DFT results

| Formula | Space group | System | expt. | Method | Result |
|---|---|---|---|---|---|
| In5SnSb2AsTe | #1 | - | - | r²SCAN | a 6.503 Å; length of lattice vector b 7.952 Å; unit cell dimension c 7.953 Å; mass per unit volume 5.510 g/cm3; mean nearest-neighbour (NN) spacing 2.750 Å; shortest Sb nearest-neighbour distance 2.829 Å |
| Ga6AlPSb6 | Imm2 | - | - | r²SCAN | a 4.269 Å; length of lattice vector b 29.92 Å; unit cell dimension c 6.027 Å; mass per unit volume 5.207 g/cm3; mean nearest-neighbour (NN) spacing 2.572 Å |
| Ta3WS6 | #146 | - | - | r²SCAN | a 5.772 Å; unit cell dimension c 18.29 Å; mass per unit volume 8.675 g/cm3; mean nearest-neighbour (NN) spacing 2.439 Å; shortest S nearest-neighbour distance 2.419 Å; longest S bond length in the first coordination shell 2.506 Å |
| Fe6CdSi | #166 | magnetic ordering: ferromagnetic | - | PBEsol | a 4.057 Å; unit cell dimension c 20.04 Å; mass per unit volume 8.296 g/cm3; mean nearest-neighbour (NN) spacing 2.391 Å |
| alpha-KrF2 | I4/mmm | at 4 GPa | KrF2 (I4/mmm) at ambient pressure: a = 4.179, c = 6.489 Å (single crystal, 148 K, single-crystal X-ray diffraction); KrF2 (solid) at ambient pressure: density 3.24 g/cm³ | HSE06+D3 | a 3.887 Å; unit cell dimension c 6.375 Å; mass per unit volume 4.200 g/cm3; mean nearest-neighbour (NN) spacing 1.871 Å; shortest F nearest-neighbour distance 1.871 Å; longest F bond length in the first coordination shell 1.871 Å |
| Mg2HfZrN4 | #10 | - | - | PBEsol | a 5.424 Å; length of lattice vector b 3.186 Å; unit cell dimension c 5.518 Å; mass per unit volume 6.929 g/cm3; mean nearest-neighbour (NN) spacing 2.217 Å; conventional-cell β 109.8 ° |
| VWS3Se | #156 | - | - | r2SCAN+D3(BJ) | a 3.204 Å; unit cell dimension c 24.70 Å; mass per unit volume 6.200 g/cm3; mean nearest-neighbour (NN) spacing 2.402 Å; shortest S nearest-neighbour distance 2.361 Å; longest S bond length in the first coordination shell 2.404 Å |
| Cd5Se4Te | #160 | - | - | r²SCAN | a 4.401 Å; unit cell dimension c 53.87 Å; mass per unit volume 5.545 g/cm3; mean nearest-neighbour (NN) spacing 2.672 Å |